{"compound": "ordered Hf0.25Ti0.75S2", "space_group": "P-4m2", "method": "GFN1-xTB (tight binding)", "volume [Å³/atom]": 18}
{"compound": "BaCuCoAs2", "space_group": "I-4m2", "system": "-3% biaxial strain in the (001) plane", "method": "PBE", "density of states within about 0.2 eV of the Fermi level [states/eV per atom]": 0.859, "spin polarisation near the Fermi level [%]": -18.59, "largest spin moment on one atom [μB]": 0.599, "energy relative to the unstrained cell [meV/atom]": 9.138, "mean in-plane stress, positive in tension [GPa]": -2.169}
{"compound": "NbNO", "space_group": "C2/m", "method": "PBEsol", "shortest distance from Nb to another atom [Å]": 1.886}
{"compound": "Y2TiCrO7", "space_group": "Cmc2_1", "method": "PBE+U", "formation energy [eV/atom]": -3.3}
{"compound": "ordered In0.75Ga0.25Se0.75S0.25", "space_group": "P3m1", "method": "PBE+D3(BJ)", "lattice constant a [Å]": 3.929, "lattice constant c [Å]": 16.43, "density [g/cm³]": 5.166, "mean distance to the nearest neighbour [Å]": 2.586, "shortest distance from In to its first shell of neighbours [Å]": 2.549, "longest distance from In to its first shell of neighbours [Å]": 2.797}
{"compound": "Sr2HfSnO6", "space_group": "P4/mmm", "system": "at 5 GPa", "method": "PBEsol", "electron effective mass [m_e]": 0.33}
{"compound": "Pt3NiGe2Si2", "space_group": "Pm", "system": "ε_biax = -1.5% in the (001) plane", "method": "PBE", "volume [Å³/atom]": 15}
{"compound": "ordered Mg0.5Zn0.5O", "space_group": "Pmn2_1", "method": "PBE0@PBE", "calculated band gap [eV]": 4.2, "measured": "Mg0.5Zn0.5O (alloy, P63mc): band gap = 4.5 eV (film)"}
{"compound": "MnFe2CoNi8", "space_group": "C2/m", "system": "under uniaxial strain of +2% in the [100] direction", "method": "RPBE", "density of states within about 0.4 eV of the Fermi level [states/eV per atom]": 0.825, "spin polarisation near the Fermi level [%]": -44.19, "largest spin moment on one atom [μB]": 3.176}
{"compound": "LiOsO3", "space_group": "R-3c", "method": "PBEsol", "density of states within about 0.2 eV of the Fermi level [states/eV per atom]": 0.535, "shear modulus (Hill average) [GPa]": 89.46, "Young's modulus (Hill average) [GPa]": 231.6, "elastic constant C11 [GPa]": 337.4, "elastic constant C12 [GPa]": 123.1, "elastic constant C13 [GPa]": 140.6}
{"compound": "LuAgNF", "space_group": "R3m", "method": "PBE+D3(BJ)", "formation energy [eV/atom]": -1.6}
{"compound": "tetragonal WSi2", "space_group": "I4/mmm", "system": "+1% biaxial strain in the (001) plane", "method": "PBEsol", "calculated band gap [eV]": 0.0, "measured": "WSi2 (hexagonal, P6222): band gap = 0.4 eV (film, resistivity vs temperature)"}